DFT results

Compound; Symmetry; Case; Method; Remark; Result; experimental value
ZrNbCAs; P3̄m1, no. 164; (101̄0)-plane biaxial strain: +2.4%; PBEsol; -; "average DOS within approximately ±0.4 eV of the Fermi level 0.388 states/eV per atom; elastic strain energy 15.37 meV atom⁻¹; half-trace of the in-plane stress tensor (compression negative) 7.266 GPa"; -
Pb4SnSe2Te3; I4mm; -; PET-OMat-S (machine-learned potential); -; lowest Γ-point phonon frequency excluding acoustic modes (imaginary reported as negative) -37.49 cm-1; -
wurtzite zinc telluride; P6₃mc, no. 186; (101̄0)-plane biaxial strain: -1.6%; N12; -; volume 28 Å^3/atom; unstrained ZnTe (P63mc): volume 27.59 Å³/atom (diffraction)
MgPdGa; P21/c; -; PBEsol; -; average DOS within approximately ±0.4 eV of the Fermi level 0.286 states/eV per atom; -
Fe₇Ni; Pmmm, no. 47; +2% biaxial strain parallel to (100), zero out-of-plane strain; PBEsol; -; "mean nearest-neighbour distance 2.451 angstrom; shortest bond length from Ni to its first coordination sphere 2.456 angstrom; longest Ni bond length in the first coordination shell 2.469 angstrom"; -
Cd₂FeHgTe₄; Pmm2, no. 25; [010] axis strained uniaxially by +0.75%; HISS; -; volume 34 Å^3/atom; -
Ta₂Si₅C₇; R3m, no. 160; -; PBEsol; -; average DOS within approximately ±0.4 eV of the Fermi level 0.238 states/eV per atom; -
Ca₂Cr₂O₅; P4/mmm, no. 123; constrained to the Ca₂Ti₂O₅ lattice; PBEsol+DMFT; -; "maximum PM-phase persistent d-shell moment 2.843 μB; maximum equal-time d-shell moment 2.997 μB"; -
CdTiVO₄; Cm, no. 8; -; PBEsol; -; "average DOS within approximately ±0.2 eV of the Fermi level 0.418 states/eV per atom; degree of spin polarisation around EF 49.26 %; max. atomic spin moment ms 1.826 μB"; -
InSeCl (indium selenide chloride); Pmmn, no. 59; -; r²SCAN50; -; calculated band gap 4.1 eV; -
NbMo3SSe7; Pm; -; r²SCAN+D3(BJ); -; mean distance between the niobium site and the 6 closest atoms 2.546 angstrom; -
Pb₂BiTaO₆; P4/mmm, no. 123; pressure: 8 GPa; r2SCAN; -; average DOS within approximately ±0.2 eV of the Fermi level 0.198 states/eV per atom; -
Rb₂KAg₃Sb₂; R3̄m, no. 166; +2% biaxial strain parallel to (101̄0), zero out-of-plane strain; HSE06; -; calculated band gap 1.9 eV; -
Ru5NiAl6; Cmmm; -; PBEsol; -; volume 13 Å^3/atom; -
NbRuIrCu; Pmmm; +1.2% biaxial strain in the (001) plane; optB88-vdW; -; volume 15 Å^3/atom; -
alpha-zinc phosphide; P4₂/nmc, no. 137; [001] axis strained uniaxially by -1.2%; PET-OMat-S+D3(BJ) (machine-learned potential); -; "elastic strain energy 0.522 meV atom⁻¹; σ (uniaxial, tension positive) -0.771 GPa"; -
Ru₄Ni; I4/m, no. 87; -; PBEsol; -; volume 13 Å^3/atom; -
GdAu4In6; Fddd; -; PBE+U; -; calculated k-mesh bandgap (can be wider than the actual bandgap, values under 0.1 eV given as 0) 0.00 eV; -
Sr6TeS4Se; C2/m; at 1 GPa; HSE06; -; "longest S bond length in the first coordination shell 3.111 angstrom; volume strain εV -2.054 %"; -
AgBC₄N₄ (silver tetracyanoborate); P4̄3m, no. 215; [001] axis strained uniaxially by -1.6%; PBEsol; -; CBM effective mass 2.78 m0; -
YSn₃; P4/mmm, no. 123; -; PBEsol; -; "average DOS within approximately ±0.4 eV of the Fermi level 0.504 states/eV per atom; highest phonon frequency at q = 0 for the cell used in the calculation 153.2 cm-1"; -
UOsGa₅; P4/mmm, no. 123; (100)-plane biaxial strain: +3%; optB88-vdW+SOC; -; "average DOS within approximately ±0.4 eV of the Fermi level 0.843 states/eV per atom; max. atomic spin moment ms 1.513 μB; highest atom-resolved orbital moment mL in absolute value 1.587 μB"; -
TiSnPtTe₆; Cm, no. 8; (010)-plane biaxial strain: -1.2%; HSE06; doubtful; calculated smallest valence-to-conduction band gap at the same k-point 0.669 eV; -
H₆NiO₃F₃; R3m, no. 160; -; r2SCAN; -; "reflectance R at λ = 589 nm 8.018 %; real part of the complex refractive index at 589 nm 1.745; imaginary refractive index (589 nm) 0.232; real part of the complex refractive index at 193 nm 1.340; imaginary refractive index (193 nm) 0.535"; -
Zr₃AlN; Cmcm, no. 63; [001] axis strained uniaxially by +1.5%; HSEsol; -; volume 17 Å^3/atom; -
Mg₈SeTe₇; Fmm2, no. 42; (100)-plane biaxial strain: +0.75%; r2SCAN; -; volume 33 Å^3/atom; -
PbGeAs₂O₈; C2/m, no. 12; -; HSE06; -; calculated smallest valence-to-conduction band gap at the same k-point 5.136 eV; -
WNbS₄; P6̄m2, no. 187; -; GFN1-xTB (tight binding); -; volume 17 Å^3/atom; -
Sn2PtS6; C2/m; -; r²SCAN+D3(BJ); -; calculated band gap 1.5 eV; -
Mn₃Co₄Al; Cmmm, no. 65; +2.25% biaxial strain parallel to (001), zero out-of-plane strain; r2SCAN; -; calculated band gap 0.0 eV; -
WMoCr2C2; Pm; -; rMS-RPBEl; -; volume 11 Å^3/atom; -
Ti₇Ni; I4/mmm, no. 139; -; r2SCAN; -; formation energy per atom 0.0 eV/atom; -